Cs2Te3 (Cmc21, no. 36) by PBE -> hole effective mass (harmonic mean over directions) 1.067 m₀
HfNbS4, two-dimensional structure, +2% biaxial strain in its plane by PET-OMAD-S (machine-learned potential) -> strain energy 7.620 meV/atom, average in-plane stress σ_2D (+ tensile, − compressive) 1.708 N/m
Sb7As (R3m, no. 160) by PBE -> V/N 31 A^3/atom
ZrWC2 (P4/mmm, no. 123), on the lattice of ZrTaC2 by r2SCAN -> calculated VBM–CBM gap 0.0 eV
CsNiAs2Te7 (C2) by PBE -> near-Fermi-level density of states (DOS, window half-width ≈ 0.4 eV) 0.505 states/eV per atom
LiCd (Pm-3m, no. 221), at 1 GPa by CHGNet 0.3.0 (machine-learned potential) -> V/N 18 A^3/atom
InGaO3 (R32, no. 155), +2.4% biaxial strain in the (0001) plane, other dimensions held by RPBE -> strain energy 16.51 meV/atom, mean in-plane stress (negative in compression) 8.601 GPa
YSc2AlN4 (I-4m2, no. 119), +1.5% biaxial strain in the (001) plane by PBEsol -> V/N 12 A^3/atom
zincblende aluminum phosphide (F-43m, no. 216) by LDA -> polycrystalline Poisson's ratio ν (Hill average) 0.276, empirical-model Hv 7.166 GPa, longitudinal sound velocity v_l (polycrystalline) 7.990 km/s, polycrystalline transverse sound velocity 4.446 km/s, θ_D from the mean sound velocity 542.7 K [experiment: microindentation hardness 5.5 GPa, Debye temperature 687 K (300 K)]
ordered In0.25Ga0.75Te (P3m1, no. 156) by HSE06+D3(BJ) -> calculated min. direct gap 0.906 eV
GaAlPAs (P3m1, no. 156), -1% biaxial strain in the (0001) plane by PET-OMat-S (machine-learned potential) -> strain energy 2.377 meV/atom, mean in-plane stress (negative in compression) -1.747 GPa
SrBeTiPb2 (P4/nmm, no. 129), -0.75% biaxial strain in the (001) plane by PBEsol (remark: doubtful) -> magnetization M 0.3 μB per atom
CoNiB (Ima2, no. 46) by PBEsol -> magnetization M 0.1 μB per atom
In5AlP6 (Pm, no. 6), +2% biaxial strain in the (001) plane, other dimensions held by PBE -> hole effective mass (harmonic mean over directions) 0.129 m₀, strain energy 9.269 meV/atom, mean in-plane stress (negative in compression) 2.814 GPa
LaB2 (I4/mmm) by r2SCAN -> near-Fermi-level density of states (DOS, window half-width ≈ 0.2 eV) 0.512 states/eV per atom, Fermi velocity averaged over the Fermi surface 5.656 10⁵ m/s
ZrTi3Si3Ge (Pm, no. 6) by PET-OMat-S (machine-learned potential) -> arithmetic mean of the Voigt and Reuss shear moduli 82.82 GPa, Young's modulus (Voigt–Reuss–Hill average) 207.0 GPa
Gd3Co2Sn7 (P-1, no. 2) by PBE+U -> V/N 24 A^3/atom
Fe4Co3Ni (P4/mmm, no. 123) by EAM (force field) -> V/N 11 A^3/atom
HfW3Mo2N6 (P-3m1, no. 164), -2% biaxial strain in the (0001) plane by PBEsol -> V/N 10 A^3/atom
Zr2Ti2VN5 (R3m) by PBEsol -> near-Fermi-level density of states (DOS, window half-width ≈ 0.2 eV) 0.471 states/eV per atom
lead(II) oxide (PbO) (Pmn21, no. 31) by rev-vdW-DF2 -> V/N 19 A^3/atom [experiment: PbO (P4/nmm): volume 19.64 Å³/atom (diffraction)]
rock-salt LaSb (Fm-3m) by RPBE -> V/N 36 A^3/atom [experiment: volume 33.93 Å³/atom (diffraction)]
Al2InGaO6 (P-6m2, no. 187) by PBEsol (remark: doubtful) -> hole effective mass (harmonic mean over directions) 1.843 m₀
ErNbMo2 (P2/m), on the lattice of ZrNbMo2 by PBEsol -> mean nearest-neighbor separation 2.733 Å, avg. NN distance at the Er site (14 neighbors) 3.007 Å
AgO4I (I-42m, no. 121), +1% biaxial strain in the (001) plane, other dimensions held by HSE06 -> calculated VBM–CBM gap 1.8 eV [experiment: unstrained AgO4I (I41/a): optical gap 1.69 eV (powder, direct, UV-vis diffuse reflectance)]
sodium tantalate (NaTaO3) (Amm2, no. 38) by PBE (remark: without LO-TO splitting) -> ω_max(Γ) 580 cm-1
CdSc2S4 (Ama2, no. 40) by PBE (remark: doubtful: it includes the strain energy of another functional's geometry) -> energy relative to the ordered I-4 structure -37.09 meV/atom
Ti2CoSi (F-43m, no. 216) by RPBE -> largest local spin magnetic moment μ_spin 1.410 μ_B
AlNO4 (I-4) by LDA -> V/N 10 A^3/atom
LiCo3Pt4O12 (Im-3, no. 204) by PBE+U -> V/N 11 A^3/atom
KCoO4 (I41/a, no. 88) by PBE -> V/N 17 A^3/atom
ordered AlP0.25As0.75 (Pmm2, no. 25), -2.4% biaxial strain in the (001) plane, other dimensions held by PBEsol -> strain energy 14.57 meV/atom, mean in-plane stress (negative in compression) -4.535 GPa